Calculated properties

Q: What does PET-MAD-S 1.6 (machine-learned potential) give for monoclinic HfTa₄C₅ (tetratantalum hafnium pentacarbide) (space group C2/m) (under uniaxial strain of -2.4% in the [010] direction)?
A: The strain energy is 6.435 meV per atom and the uniaxial stress (tension positive) is -7.441 GPa.

Task: estimate the DFT-PBE result for orthorhombic Sr₂HfZrO₆ (space group Amm2).
Answer: CBM effective mass 0.59 m_e

Q: What does DFT-PBE give for a sheet of SnCdS₂ (lattice parameters set to SnCdSe₂ values)?
A: The harmonic mean of the directional hole effective masses is 0.670 m_e.

Task: estimate the DFT-PBEsol result for MoHfS4 (space group Cmmm).
Answer: DOS within ~0.2 eV of E_F 0.718 states/eV per atom

Task: estimate the DFT-r2SCAN result for a sheet of GeSb₂SeTe₃ (biaxially strained in plane by -1.5%) (remark: doubtful).
Answer: electron affinity χ 4.31 eV

Task: estimate the DFT (LDA) result for tetragonal Ba₂CoNbO₆ (space group P4/mmm) (remark: doubtful).
Answer: spin polarization near the Fermi level -58.41 %

Task: estimate the PET-OMat-S (machine-learned potential) result for MnCu7Sb4 (space group Amm2).
Answer: mean atomic volume 16.6 Å^3/atom

Q: What does PBEsol+D3(BJ) give for monoclinic Au₃CuSn₄ (space group P2/m) (under uniaxial strain of -3% in the [001] direction)?
A: The theoretical band gap is 0.00 eV.

Q: What does PET-OMat-S (machine-learned potential) give for orthorhombic Nb₂AsP (space group Imm2)?
A: The bulk modulus is 172 GPa.

Q: What does PBEsol+D3(BJ) give for cubic CsRbSnI₆ (space group F-43m)?
A: The E_form is -1.33 eV atom⁻¹.

Task: estimate the DFT-PBEsol result for cubic SrCaScReO₆ (space group F-43m).
Answer: DOS within ~0.2 eV of E_F 0.414 states/eV per atom, spin polarization near the Fermi level 22.27 % and max. atomic spin moment m_s 0.275 Bohr magnetons

Q: What does DFT-PBE give for monoclinic Ga₃AlN₄ (space group Pm) ((001)-plane biaxial strain: -2.25%, cell clamped out of plane)?
A: The CBM effective mass is 0.22 m_e.

Q: What does SevenNet-l3i5+D3(BJ) (machine-learned potential) give for monoclinic Bi₅SbSe₄Te₅ (space group Cm) ((001) biaxial strain, ε = -1.2%)?
A: The mean atomic volume is 30.7 Å^3/atom.

Q: What does PET-OMAD-S (machine-learned potential) give for hexagonal NbC (niobium(IV) carbide) (space group P6₃/mmc)?
A: The mean atomic volume is 12.9 Å^3/atom.
As measured, NbC (Fm-3m) has a volume of 11.16 Å³/atom (diffraction).

Q: What does r²SCAN+rVV10 give for hexagonal WPCl (space group P-6m2)?
A: The DOS within ~0.2 eV of E_F is 0.591 states/eV per atom.

Q: What does PBE0@PBE give for tetragonal PbSn₅O₆ (space group P4mm) ((001) biaxial strain, ε = +1.5%)?
A: The theoretical band gap is 1.55 eV.

Task: estimate the DFT-r2SCAN result for monoclinic Na₂FeS₂O₆ (space group C2/m).
Answer: theoretical lowest unoccupied minus highest occupied band energy on the Brillouin-zone sampling grid (can exceed the band gap, 0 if smaller than 0.1 eV) 1.20 eV

Task: estimate the MACE-MPA-0 (machine-learned potential) result for LiNiSn2 (space group P-3m1).
Answer: bulk modulus 37 GPa

Q: What does DFT-PBEsol give for InAlAsP (space group Pmm2) (+2% uniaxial strain along [100])?
A: The mean atomic volume is 24.6 Å^3/atom.

Q: What does DFT-PBE give for Ti3PtSi4 (space group Pm) (-4.5% uniaxial strain along [001])?
A: The DOS within ~0.2 eV of E_F is 0.642 states/eV per atom.

Task: estimate the HSE06@PBE result for monoclinic Cd₄SSeTe₂ (space group Pm) (pressure: 2 GPa).
Answer: theoretical band gap 1.10 eV

Task: estimate the PET-MAD-S 1.6 (machine-learned potential) result for InPb2VO6 (space group Amm2).
Answer: bulk modulus 76 GPa

Task: estimate the DFT (LDA) result for rhombohedral SbInSeTe₂ (space group R3m) (lattice parameters set to SbGaSeTe₂ values).
Answer: DOS within ~0.2 eV of E_F 0.136 states/eV per atom

Task: estimate the DFT-r2SCAN result for rocksalt lithium fluoride (under uniaxial strain of -0.5% in the [001] direction).
Answer: mean atomic volume 8.1 Å^3/atom
As measured, unstrained LiF (Fm-3m) has a volume of 8.17 Å³/atom (diffraction).

Task: estimate the DFT (LDA) result for trigonal YInN₂ (space group P3m1) (remark: doubtful: it includes the strain energy of another functional's geometry).
Answer: energy difference ΔE with respect to the P-3m1 ordered configuration -8.694 meV per atom

Q: What does GLLB-SC give for BN (space group P-6m2)?
A: The theoretical band gap is 7.24 eV.
Experimentally, it has an optical gap of 6.04 eV (deep-UV cryogenic micro-photoluminescence of the exciton).

Task: estimate the DFT-PBE result for orthorhombic AlSb (aluminum antimonide) (space group Cmcm) (uniaxial [010] strain of +3%, laterally clamped) (remark: without LO-TO splitting).
Answer: highest optical phonon frequency at Γ 239 1/cm
When unstrained AlSb (F-43m) is measured, the highest zone-centre phonon is 319 cm⁻¹ (infrared reststrahlen reflectivity).

Q: What does SevenNet-0 (machine-learned potential) give for monoclinic Ag₂AsO₃F (space group C2/c) (under uniaxial strain of -3% in the [100] direction)?
A: The strain energy is 1.032 meV per atom and the uniaxial stress (tension positive) is -0.673 GPa.

Q: What does PET-MAD-S 1.6 (machine-learned potential) give for wurtzite gallium(III) nitride ((11-20) biaxial strain, ε = +3%) (remark: without LO-TO splitting)?
A: The highest optical phonon frequency at Γ is 631 1/cm.
Measurements on unstrained GaN (P63mc) find a highest zone-centre phonon of 692 cm⁻¹ (300 K, inelastic x-ray scattering).

Q: What does PET-OMat-S (machine-learned potential) give for orthorhombic Ru₃RhCo₂Al₆ (space group Cmmm) ((001) biaxial strain, ε = +1.6%)?
A: The strain energy is 6.756 meV per atom and the mean in-plane normal stress in the tension-positive convention is 5.125 GPa.

Q: What does DFT-PBEsol give for hexagonal MoB₂ (molybdenum diboride) (space group P6₃/mmc) (pressure: 8 GPa)?
A: The volume strain ε_V is -2.410 %.

Q: What does MACE-MPA-0 (machine-learned potential) give for orthorhombic barium iodide ((001) biaxial strain, ε = +1.5%) (remark: without LO-TO splitting)?
A: The highest optical phonon frequency at Γ is 103 1/cm.